Compound, Space group, System, lab value, Method, Remark, Highest phonon wavenumber at q = 0 (without LO–TO splitting) [1/cm]
CdHgSSe, R3m, -, -, GGA-PBE, without LO-TO splitting, 241
wurtzite aluminium arsenide, P63mc, -, "AlAs (zinc blende, F-43m): highest zone-centre phonon 363 cm⁻¹ (Raman)", r²SCAN, without LO-TO splitting, 367
As2Se3, -, sheet, -, GGA-PBEsol, without LO-TO splitting, 289
GeO8Si3, Pmmm, under +1.5% shear between [001] and [100], -, SevenNet-l3i5 (machine-learned potential), without LO-TO splitting, 901
HfO2, P42/nmc, -3% biaxial strain in the (001) plane, unstrained HfO2 (P21/c): highest zone-centre phonon 773 cm⁻¹ (Raman scattering), PET-OMAD-S (machine-learned potential), without LO-TO splitting, 720
α-quartz SiO2, P3221, -, "highest zone-centre phonon 1157 cm⁻¹ (1.5 K, infrared reflectivity fit)", revPBE, without LO-TO splitting, 1103
2H beta-gallium(II) selenide, -, biaxially strained by -2.25% in the (0001) plane, "unstrained GaSe (hexagonal layered (beta), P63/mmc): highest zone-centre phonon 306.4 cm⁻¹ (single crystal, Raman scattering)", PET-MAD-S 1.6+D3(BJ) (machine-learned potential), without LO-TO splitting, 315
O4TeTi, Cmmm, -, -, MACE-MPA-0 (machine-learned potential), without LO-TO splitting, 574
GeO4Si, Cmmm, -, -, revPBE+D3(BJ), without LO-TO splitting, 882
gamma-indium sulphide, -, biaxially strained by +1% in the (0001) plane, "unstrained In2S3 (tetragonal defect spinel, I41/amd): highest zone-centre phonon 367 cm⁻¹ (Raman scattering)", PBE+D3(BJ), without LO-TO splitting, 284
1T-tin(IV) selenide, P-3m1, -, -, DFT-LDA, without LO-TO splitting, 243
Nb2P3Ta, Cm, -, -, PET-OMat-S+D3(BJ) (machine-learned potential), without LO-TO splitting, 425
Al3AsP2, I-4m2, -, -, vdW-DF2, without LO-TO splitting, 419
TaW2, Fmmm, -, -, EAM (force field), without LO-TO splitting, 200
Ge7Si3, Cm, -, -, PET-MAD-S 1.6 (machine-learned potential), without LO-TO splitting, 469
NbP (niobium monophosphide), I41md, biaxially strained by -0.8% in the (001) plane, "unstrained NbP (non-centrosymmetric body-centred tetragonal (NbAs type), I41md): highest zone-centre phonon 389.2 cm⁻¹ (single crystal, 300 K, polarized micro-Raman)", GGA-PBE, without LO-TO splitting, 384